Q: What does HSE06 give for RbPbSnTe2Cl [#31]?
A: The volume is 35.2 Å³ per atom.

As measured, Ta3N5 (Cmcm) has a formation enthalpy of -849.8 kJ/mol (powder, high-temperature oxide melt drop solution calorimetry).
Task: estimate the BEEF-vdW result for Ta3N5 [Cmcm] (compare: elements).
Answer: formation energy in BEEF-vdW -0.984 eV per atom and spread of the formation energy over BEEF-vdW's ensemble 0.224 eV per atom

Task: estimate the PBEsol result for GaN (Zn knock-on, strain +0.8%).
Answer: energy of the Frenkel pair 7.83 eV and pair's relaxation volume 12.8 Å³

Q: What does r²SCAN give for Sr3SiO5 (tristrontium silicate) [#130]?
A: The binding energy of a hydrogen-like donor is 53.52 meV, the orbital radius of a hydrogen-like donor is 10.5 Å and the static permittivity that screens a point charge is 13.0.

Q: What does HSE06, with the vacuum from r2SCAN+rVV10 give for the (100) face of CaCrO4 (calcium chromate) [#141]?
A: The ionisation energy by HSE06 at the most stable face is 8.59 eV and the electron affinity by HSE06 is 4.91 eV.

Task: estimate the r²SCAN result for NaVO2(OH)2 [#60].
Answer: magnetic moment 0.00 μB per atom

Task: estimate the r²SCAN result for Na2BaO2 [#164].
Answer: formation energy -1.91 eV per atom

Q: What does PBEsol give for Si: the Si(001) surface with 1 As, 2 P and 2 H added, structure 16ea17?
A: The energy from the start is -1.26 eV.

Experiment gives KCdCl3 (Pnma) a density of 3.33 g/cm³ (E24).
Q: What does r2SCAN+rVV10 give for KCdCl3 (potassium cadmium trichloride) [#62]?
A: The density is 3.42 g/cm³, the energy above competing phases is -29 meV/atom and the cohesive energy is 3.06 eV/atom.

Task: estimate the r²SCAN result for Y2Co2I [#187] (remark: the magnetic order is undecided).
Answer: lead of parallel spins over the best other order 2 meV per magnetic atom

Q: What does r2SCAN+rVV10 give for VMn [#221]?
A: The density is 6.81 g/cm³, the energy above competing phases is -59 meV/atom, the cohesive energy is 4.43 eV/atom and the states at Fermi level is 0.58 per eV per atom.

Experimentally, SiO2 (phase not stated) has a mean surface energy of 0.307 J/m² (silica).
Q: What does r2SCAN+rVV10 give for the (201) face of SiO2 (silicon dioxide) [#12] (remark: may be polar)?
A: The surface energy is 1.80 J/m².

Q: What does r2SCAN+rVV10 give for CaHgO2 [#194]?
A: The density is 6.68 g/cm³, the energy above competing phases is -90 meV/atom and the cohesive energy is 4.12 eV/atom.

Task: estimate the r²SCAN result for GaAl3O6 [Cm].
Answer: formation energy -2.99 eV per atom

Q: What does r²SCAN give for LaAlSi [#187]?
A: The formation energy is -0.73 eV per atom.

Task: estimate the r2SCAN+rVV10 result for CsMgCl3 (cesium magnesium trichloride) [#166].
Answer: volume 26.8 Å³ per atom